Benchmark for Co2HfGa (Fm-3m)

Net moment: calculated: DFT-PBEsol 0.247 μB/atom; DFT (r2SCAN) 0 μB/atom; WC 0.248 μB/atom; hybrid DFT (HSE06) 0.735 μB/atom; LDA (VWN) 0.207 μB/atom; revTPSS 0.251 μB/atom; AM05 0.235 μB/atom; PBEsol+SOC 0.237 μB/atom; r²SCAN+SOC 0.257 μB/atom; DFT (LDA) 0 μB/atom; SCAN+rVV10 0.258 μB/atom; HISS 0.76 μB/atom; BEEF-vdW 0.252 μB/atom; HSE12 0.789 μB/atom | expt.: 0.15 μB (saturation moment per atom); 0.135 μB (saturation moment per atom, at 4.2 or 5 K)
Lattice constant a: calculated: DFT-PBEsol 5.939 Å; DFT (r2SCAN) 5.987 Å | expt.: 6.032 Å (298 K)